{"formula": "C54 titanium disilicide", "case": "+2% [010] uniaxial strain", "xc": "PBEsol", "maximum distance from Si to its first-shell neighbors [Å]": 2.811, "mean strain normal to the load axis [%]": -0.120}
{"formula": "SiO2 (silica)", "sg": "Cmce", "case": "+1.5% [010] uniaxial strain, lateral dimensions fixed", "xc": "PBEsol", "⟨dNN⟩ [Å]": 1.614, "distance from oxygen to the closest atom in its first coordination shell [Å]": 1.611, "maximum distance from O to its first-shell neighbors [Å]": 1.621}
{"formula": "pilsenite (Bi4Te3)", "sg": "R-3m", "xc": "SevenNet-0+D3(BJ) (machine-learned potential)", "mean atomic volume [Å^3/atom]": 34, "observed": "volume = 34.22 Å³/atom (diffraction)"}
{"formula": "NiPtFe2", "sg": "P2/m", "case": "-1.5% [010] uniaxial strain", "xc": "PBE", "mean atomic volume [Å^3/atom]": 13}
{"formula": "Mo5W2", "sg": "C2/m", "case": "-0.5% [001] uniaxial strain", "xc": "EAM (force field)", "E_strain [meV/atom]": 0.438, "σ (uniaxial, tension positive) [GPa]": -1.779}
{"formula": "CaRuO3 (calcium ruthenium trioxide)", "sg": "I4/mcm", "xc": "r2SCAN", "crystallographic density Dx [g/cm3]": 5.465, "⟨dNN⟩ [Å]": 2.064, "cell parameter a [Å]": 5.391, "lattice constant c [Å]": 7.911, "⟨d⟩ from the Ca site to its 12 NNs [Å]": 2.747}
{"formula": "ordered Cd0.5Zn0.5S", "sg": "P3m1", "xc": "HSE06@PBE", "computed direct gap Eg,dir [eV]": 2.452}
{"formula": "TiC (titanium carbide)", "sg": "P63mc", "case": "in the unit cell of SnC", "xc": "PW91", "computed Eg [eV]": 1.0}